Crystal  Space group  System  expt.  Functional  Remark  Result
ScAl5N6  P-4m2  -  -  LDA  doubtful: it includes the strain energy of another functional's geometry  ΔH_f -1.67 eV per atom
Mg2Ca2AsS2Cl  Imm2  cell parameters taken from Ca2Mg2AsSe2Cl  -  r2SCAN  -  calculated band gap 2.08 eV
NbHfCN  R3m  -  -  PBEsol  -  product of resistivity and electron mean free path in the ab plane 7.783 10⁻¹⁶ Ω m²; ρ_0 × λ (∥ c) 13.46 10⁻¹⁶ Ω m²
PbSnZrBa3O9  P3m1  -  -  PBEsol  -  incompressibility 145 GPa
TaAg3SSe3  R3m  -  -  BLYP  doubtful: it includes the strain energy of another functional's geometry  ΔH_f -0.51 eV per atom
SrSiF6  R-3  -  -  RPA@r2SCAN  -  ΔH_f -3.72 eV per atom
HHgCl3  P-1  at 1.5 GPa  -  rVV10  without LO-TO splitting  highest-frequency Γ mode without LO–TO splitting 2472 cm⁻¹
Al3GaAs3Sb  Pmm2  -  -  r2SCAN  -  lowest Γ-point phonon frequency excluding acoustic modes (imaginary reported as negative) 66.19 cm⁻¹; κ_l,avg (300 K) 36.52 W m⁻¹ K⁻¹; κ_l,avg (300 K, no isotope scattering) 37.16 W m⁻¹ K⁻¹
Sr2AgAuCu2Si4  C222  -  -  vdW-DF3-opt2  -  ΔH_f -0.39 eV per atom
CuZnBa2  P4/mmm  -  -  LDA  -  electronic DOS in a window of about ±0.2 eV centered on the Fermi energy 1.060 states/eV per atom
CrTiC2  R3m  cell parameters taken from TiMoC2  -  HSE06  -  electronic DOS in a window of about ±0.2 eV centered on the Fermi energy 0.054 states/eV per atom
Al4YSr  F-43m  biaxial ε_∥ = -1%, (110) plane  -  PBEsol  without LO-TO splitting  highest-frequency Γ mode without LO–TO splitting 366 cm⁻¹
Mn2N  P63/mmc  +3.6% biaxial strain in the (0001) plane, other dimensions held  -  r2SCAN  -  calculated band gap 0.00 eV
HfTi3C3N  Amm2  -  -  SevenNet-l3i5 (machine-learned potential)  -  ΔH_f -1.13 eV per atom
PtFe  P4/nmm  -  -  HSE06  doubtful: it relaxed to a cell whose proportions differ from the given one's by over 8%; without LO-TO splitting  highest-frequency Γ mode without LO–TO splitting 287 cm⁻¹
Rh4GaAlSn2  Pmmm  -  -  MACE-MPA-0 (machine-learned potential)  -  lowest Γ-point phonon frequency excluding acoustic modes (imaginary reported as negative) 51.79 cm⁻¹
Al3In4N7  R3m  -  -  optB86b-vdW  doubtful: it includes the strain energy of another functional's geometry  ΔH_f -0.58 eV per atom
AlWO4  Cmmm  uniaxially strained by -1.5% along [001]  -  HSE06  -  lowest Γ-point phonon frequency excluding acoustic modes (imaginary reported as negative) 164.9 cm⁻¹
MgRb2GeTe4  I-42m  -  -  PBEsol  without LO-TO splitting  highest-frequency Γ mode without LO–TO splitting 261 cm⁻¹
Sc2InAlN4  Pm  +1.5% biaxial strain in the (010) plane  -  GW (G₀W₀@HSE06)  -  calculated band gap 3.08 eV
SnGe6C  P3m1  +2.25% uniaxial strain along [0001], other dimensions held  -  PBEsol  -  lowest Γ-point phonon frequency excluding acoustic modes (imaginary reported as negative) 41.34 cm⁻¹
AlWTi2  P4/mmm  -  -  WC  -  mean atomic volume 15.8 A^3/atom
BAl2N3  Cc  -  -  r2SCAN  -  static dielectric constant κ 9.1
Nb3Sc4Se  Cmmm  -  -  MACE-MPA-0 (machine-learned potential)  -  lowest Γ-point phonon frequency excluding acoustic modes (imaginary reported as negative) -88.49 cm⁻¹
CuZnHgBSe4  I-4  on the lattice of CuZnHgBS4  -  HSE06  -  calculated band gap 1.77 eV
AlCu  P6/mmm  -  AlCu (C2/m): volume 14.03 Å³/atom (diffraction)  PBEsol  -  mean atomic volume 14.8 A^3/atom
Al3GaP3Sb  Cm  uniaxially strained by -3% along [010]  -  PBEsol  -  E(ε) − E(0) 7.350 meV per atom; applied uniaxial stress (σ > 0 for tension) -3.537 GPa
Mg3ZnO4  Pmmm  -  -  HSE06  -  calculated direct band gap 5.376 eV
Cs4CdHgBr2  Amm2  -  -  BEEF-vdW  -  electronic DOS in a window of about ±0.4 eV centered on the Fermi energy 0.496 states/eV per atom
B4PAsSb2  Pmm2  -  -  LDA  -  mean atomic volume 14.7 A^3/atom
MgSiO3  R32  P = 4 GPa  MgSiO3 (enstatite, Pbca) at ambient pressure: thermal conductivity 4.34 W/(m K) (293 K)  r2SCAN  -  lowest Γ-point phonon frequency excluding acoustic modes (imaginary reported as negative) 243.1 cm⁻¹; κ_l,avg (300 K) 21.97 W m⁻¹ K⁻¹; in-plane (⊥ c) lattice thermal conductivity at 300 K 19.77 W m⁻¹ K⁻¹; c-axis lattice thermal conductivity at 300 K 26.35 W m⁻¹ K⁻¹; κ_l,avg (300 K, no isotope scattering) 22.27 W m⁻¹ K⁻¹
Au2SiSb  R3m  -  -  PBEsol  -  incompressibility 103 GPa